Simulation summary

* HfZrPd3Ag (Imm2): r2SCAN+SOC volume 17.4 Å³/atom
* ZrSnSe2Te2 (C2/m): GGA-PBEsol volume 28.0 Å³/atom
* NbIn2 (P4/mmm): HSEsol volume 20.8 Å³/atom
* Ta2WSi6 (C222): r²SCAN volume 14.0 Å³/atom
* Hf3NbPd2 (P4mm): PET-OMat-S (machine-learned potential) volume 19.1 Å³/atom
* YTiAl4 (F-43m): HSE volume 18.0 Å³/atom
* Ba2Cd2Au4ZnAg (C222): GGA-PBEsol volume 23.7 Å³/atom
* lithium niobate-type magnesium titanate, ε_[11-20] = +2%, uniaxial: r²SCAN volume 10.3 Å³/atom; vs observed: unstrained MgTiO3 (R-3): volume = 10.25 Å³/atom (diffraction)